formula, system, theory, mean atomic volume [Å^3/atom], measured
1T-tantalum disulfide, biaxially strained by +1.2% in the (0001) plane, LDA, 18.1, unstrained TaS2 (Fmm2): volume = 35.06 Å³/atom (diffraction)